Calculated properties

We ran DFT-r2SCAN on tetragonal AgAl3P2Se2 [P-4m2, No. 115] and found that its electron effective mass is 0.40 mₑ.
When tetragonal titanium niobium nitride (TiNbN2) [P4/mmm, No. 123] (under biaxial strain of -1.6% in the (001) plane) is calculated with DFT-PBEsol, the mean atomic volume is 9.7 A^3/atom.
When Cu2Cr3SbS8 [R-3m] is calculated with r2SCAN+rVV10, the mean density of states in a window of roughly ±0.4 eV centred on EF is 0.256 states/eV per atom, the degree of spin polarisation around EF is 28.98 % and the maximum atom-resolved spin moment is 2.847 Bohr magnetons.
We ran DFT-r2SCAN on tetragonal intermetallic Ni3Ga [I4/mmm, No. 139] and found that its mean density of states in a window of roughly ±0.2 eV centred on EF is 1.268 states/eV per atom and its average electron speed at the Fermi level is 1.838 10⁵ m/s.
We ran DFT-r2SCAN on trigonal KAg3CdC6N6 [P312, No. 149] (+1.5% (0001) biaxial strain, out-of-plane dimension fixed) and found that its hole effective mass mh* harmonically averaged over directions is 0.964 mₑ, its strain energy is 0.508 meV per atom and its mean in-plane normal stress in the tension-positive convention is 0.531 GPa.
When CdZn7S6Se2 [P3m1] is calculated with Stillinger-Weber (force field) (remark: without LO-TO splitting), the highest optical phonon frequency at Γ is 460 1/cm.
We ran vdW-DF3-opt2 on Rb2CaMgBi2 [P-4m2] and found that its enthalpy of formation is -0.65 eV per atom.
We ran MACE-MPA-0 (machine-learned potential) on tetragonal BiScOS2 [P4/nmm, No. 129] and found that its second-order elastic constant C44 is 13.60 GPa, its polycrystalline Poisson's ratio ν (Hill average) is 0.335, its longitudinal wave speed cL in a polycrystal is 4.342 km/s, its aggregate shear-wave velocity VS is 2.161 km/s and its θD from elastic constants is 267.2 K.
We ran LAK on Tl3AsS3 [R3m] (-0.8% biaxial strain in the (0001) plane) and found that its strain energy is 0.368 meV per atom and its mean in-plane normal stress in the tension-positive convention is -0.192 GPa.
When 1T-platinum(IV) sulfide [P-3m1, No. 164] is calculated with r2SCAN+D3(BJ), the second-order elastic constant C33 is 25.56 GPa, the second-order elastic constant C44 is 26.81 GPa and the polycrystalline Poisson's ratio ν (Hill average) is 0.211.
When C12H9NOS2 [P21/c] is calculated with SCAN+rVV10, the hole effective mass mh* harmonically averaged over directions is 1.904 mₑ.
We ran DFT-PBEsol on rhombohedral Cd2Hg2SeTe3 [R-3m, No. 166] and found that its mean atomic volume is 26.1 A^3/atom.
In the lab, Bi4Se3 (R-3m) shows a volume of 30.08 Å³/atom (diffraction). When Bi4Se3 [R-3m] is calculated with DFT-PBEsol, the mean atomic volume is 29.6 A^3/atom.
When rhombohedral TiSiC2 [R3m, No. 160] (R3m atomic arrangement with 38% mixed pairs) is calculated with PET-OMAD-S (machine-learned potential), the mean atomic volume is 11.6 A^3/atom.
We ran DFT-r2SCAN on rhombohedral Al7Bi3As2Sb2 [R3m, No. 160] and found that its volumetric mass density is 5.017 g/cm^3, its ⟨dNN⟩ is 2.603 Å, its cell parameter a is 4.321 Å, its c-axis length is 74.25 Å and its ⟨dNN⟩ (Al site, 4-fold coordination) is 2.650 Å.
When Sn2Zr2O [P4/mmm] is calculated with BEEF-vdW (remark: doubtful: the cell is unstable against strain in DFT), the second-order elastic constant C11 is 115.5 GPa, the second-order elastic constant C12 is 161.6 GPa, the second-order elastic constant C13 is 51.53 GPa, the second-order elastic constant C33 is 105.0 GPa and the second-order elastic constant C44 is -19.44 GPa.
When KMg2Zn2Bi3 [R-3m] is calculated with PET-MAD-S 1.6 (machine-learned potential), the enthalpy of formation is -0.30 eV per atom.
We ran DFT-PBEsol on Zr3Ta4C7 [R3m] and found that its mean atomic volume is 11.7 A^3/atom.
We ran DFT-HSE06 on tetragonal HoY2O4I [P4/mmm, No. 123] (at the lattice parameters of HoBi2O4I) and found that its maximum atom-resolved spin moment is 3.933 Bohr magnetons.
When rhombohedral CsZnCdBO3Cl2 [R3, No. 146] (under 0.5 GPa) is calculated with mBJ, the calculated E_gap is 5.46 eV.
When tetragonal neptunium iron silicide (NpFe2Si2) [I4/mmm, No. 139] (under biaxial strain of +3% in the (001) plane) is calculated with DFT-PBEsol, the mean atomic volume is 14.7 A^3/atom.
When Sr4N2BrI [R-3m] is calculated with DFT-HSE06, the calculated Eg (direct) is 2.931 eV.
We ran SevenNet-l3i5+D3(BJ) (machine-learned potential) on rhombohedral ordered In0.4Al0.6P [R3m, No. 160] (under biaxial strain of -0.75% in the (10-10) plane) and found that its strain energy is 1.086 meV per atom and its mean in-plane normal stress in the tension-positive convention is -1.054 GPa.
We ran HSE12 on MgTiPd4 [Cmmm] and found that its calculated E_gap is 0.00 eV.